Calculated properties

## B6 Cr2 Th1 (Immm), -3% uniaxial strain along [001]
r2SCAN meta-GGA results
average volume per atom: 9.3 A^3/atom
measured: unstrained B6 Cr2 Th1 (Immm): volume = 9.67 Å³/atom (diffraction)

## delafossite CuTaN₂, -2.4% biaxial strain in the (0001) plane
r2SCAN meta-GGA results
strain along the (0001) plane normal: 1.210 %

## cubic CdTe
MACE-MPA-0 (machine-learned potential) results
average volume per atom: 36.8 A^3/atom
measured: volume = 34.01 Å³/atom (diffraction)

## Ge1 Ru6 Si1 (P4/mmm)
r2SCAN+rVV10 results
remark: doubtful: it includes the strain energy of another functional's geometry
enthalpy of formation: 0.13 eV atom⁻¹